Calculated properties

crystal & space group & case & theory & remark & total magnetic moment per atom [μB per atom] & observed \\
\hline
Fe3Mn & I4/mmm, tetragonal & (100) surface plane, slab thickness = 3.4 Å & HSE06 hybrid DFT & - & 3.28 & - \\
VMgO3 & Cmcm, orthorhombic & (110) surface plane, slab thickness = 4.7 Å & DFT (PBEsol) & - & 0.20 & - \\
VAl2O5 & Cmcm, orthorhombic & (001) surface plane, slab thickness = 14.3 Å & vdW-DF-cx & - & 0.12 & - \\
PtCo3 & I4/mmm, tetragonal & - & r2SCAN meta-GGA & - & 1.51 & - \\
Al4FeSc2Ge2 & I4/mmm, tetragonal & (100) surface plane, slab thickness = 8.0 Å & EV93 & doubtful & 0.11 & - \\
Fe3GaSi2 & P6/mmm & - & HISS & - & 1.05 & - \\
Hf2TiCr2N5 & Imm2, orthorhombic & - & DFT (PBEsol) & - & 0.36 & - \\
NpSb2 & Cmce & (110) surface, 8.6 Å film & SOGGA & - & 1.34 & - \\
dysprosium oxide chloride (DyOCl) & P4/nmm, tetragonal & - & r²SCAN+SOC & - & 1.65 & saturation moment per atom 3.067 μB (tetragonal PbFCl-type, single crystal, in a saturating field, along a, 2 K, magnetometry) \\
CaRuO3 & - & (001) film, about 8 Å thick, with Se for the outermost O & DFT (PBEsol) & - & 0.10 & - \\
CrCs4Se2S2 & C2, monoclinic & - & HSE06 hybrid DFT & - & 0.22 & - \\
Fe2NiP & I-4 & (100) surface, 8.9 Å film & DFT (PBEsol) & - & 1.02 & - \\
Ni2Fe7 & P-3m1, trigonal & (0001) surface plane, slab thickness = 14.6 Å & r2SCAN meta-GGA & - & 2.41 & - \\
ε-HFeO2 & Pmn21 & (100) surface, 8.3 Å film & DFT-LDA & - & 0.79 & - \\
Co3NiCu3 & I4mm & (100) surface, 6.2 Å film & r2SCAN meta-GGA & - & 0.93 & - \\
Co3B & Pnma & - & r2SCAN meta-GGA & - & 1.06 & saturation moment per atom 0.833 μB (Fe3C type) \\